Computed values

Formula	Space group	Case	Theory	Remark	Volume per atom [Å³ per atom]	measured
Ti6AgAu	F4132	2 + 2 superlattice	DFT (PBEsol)	-	16.1	-
theta-tantalum mononitride	P-6m2	-	DFT (PBEsol)	-	10.6	volume 10.78 Å³/atom (diffraction)
Co1 Ir1 Mn2 Pt4	P4/mmm	2 + 2 superlattice	DFT (r2SCAN)	not the ground state; doubtful	14.4	-
Ta2V	P4/mmm	-	PET-OMAD-S (machine-learned potential)	-	16.1	-
As2 Cu1 La1 Na1 Ni1	P3m1	1 + 1 superlattice	OFR2	-	19.8	-
NiTi martensite	-	-	EAM (force field)	doubtful: it relaxed to a cell whose proportions differ from the given one's by over 8%	14.2	volume 13.70 Å³/atom (diffraction)
Rb2Cu2SSe	Amm2	-	PET-MAD-S 1.6 (machine-learned potential)	-	31.6	-
Ba3 Ca3 S5	C2/m	2 + 2 superlattice	DFT (r2SCAN)	-	30.4	-
ScZrP2	R-3m	-	PET-OMat-S (machine-learned potential)	-	18.6	-
In2 O6 Sb1 Sc1	R3	2 + 2 superlattice	DFT (r2SCAN)	-	13.1	-
YLuH2ClI3	P3m1	2 + 2 superlattice	MACE-MPA-0+D3(BJ) (machine-learned potential)	-	23.6	-
Ga2TeS	P63mc	-	PET-OMat-S+D3(BJ) (machine-learned potential)	-	25.6	-
BaLiCuO2	Imma	1 + 1 superlattice	DFT (PBEsol)	-	15.9	-
Ta2Nb2FePt	Cmme	1 + 1 superlattice	DFT (r2SCAN)	-	16.6	-
MoPdPt	Cmme	2 + 2 superlattice	SevenNet-l3i5 (machine-learned potential)	-	15.5	-
V3Cr3Au2	R-3	2 + 2 superlattice	SevenNet-0 (machine-learned potential)	-	14.0	-
HfV3	P4/nmm	-	DFT (r2SCAN)	-	15.5	-
Ni1 Sc1	Pm-3m	-	DFT (PBEsol)	-	15.2	volume 15.94 Å³/atom (diffraction)
delta-AuSn	P6<sub>3</sub>/mmc	-	DFT (r2SCAN)	-	23.0	volume 22.35 Å³/atom (diffraction)
Co1 Fe1 Ni2 Pt2	P-6m2	2 + 2 superlattice	DFT (PBEsol)	-	12.3	-
Co1 La1 Sr1	Cmcm	-	r²SCAN+rVV10	-	32.6	-
Hf2Sn	I4/mmm	-	vdW-DF3-opt1	-	21.2	-
TaSe2	R-3m	-	r²SCAN+D3(BJ)	-	22.5	TaSe2 (P63/mmc): volume 21.58 Å³/atom (diffraction)
Cu3Au-type ZrIr<sub>3</sub>	-	-	DFT (PBEsol)	-	15.2	volume 15.33 Å³/atom (diffraction)